DFT results

* CuAu-type InGaP2: GFN1-xTB (tight binding) volume 24.1 Å³/atom
* cubic indium(I) oxide (In2O) in Pn-3m: LDA volume 20.3 Å³/atom
* rocksalt indium(III) arsenide, +1.6% uniaxial strain along [110]: GFN1-xTB (tight binding) volume 19.5 Å³/atom; vs observed: unstrained InAs (F-43m): volume = 27.79 Å³/atom (diffraction)
* cubic RuAl2Co in Fm-3m, at 5 GPa: PBEsol volume 12.0 Å³/atom
* orthorhombic Y2NiBiO7 in Imma: PBE+U volume 12.9 Å³/atom
* hexagonal TaWN2 in P-6m2: PBE volume 10.6 Å³/atom
* geikielite (MgTiO3) in R-3, -3% uniaxial strain along [11-20]: PBEsol volume 10.1 Å³/atom; vs observed: unstrained MgTiO3 (R-3): volume = 10.25 Å³/atom (diffraction)
* Ta2O5 in C2/m: LDA volume 13.1 Å³/atom; vs observed: Ta2O5 (Pmmm): volume = 12.73 Å³/atom (diffraction)